First-principles data

α-PbF2 (space group Pnma, No. 62) / DFT (PBEsol) / cell volume per atom 16 Å3/atom; vs experiment: volume 16.01 Å³/atom (diffraction)
WNbCN (space group R3m, No. 160) / DFT (PBE) / density of states N(E) averaged over approximately EF ± 0.2 eV 0.363 states/eV per atom / average Fermi velocity 6.029 10⁵ m/s
HfRhGe (space group P-62m, No. 189), biaxially strained by +2.25% in the (0001) plane, cell otherwise fixed / r2SCAN meta-GGA / density of states N(E) averaged over approximately EF ± 0.2 eV 0.638 states/eV per atom / strain-induced change in total energy 19.60 meV per atom / mean in-plane stress (negative in compression) 8.352 GPa
NbWS2Se2 (space group P3m1, No. 156) / PBE+D3(BJ) / E_f -0.9 eV/atom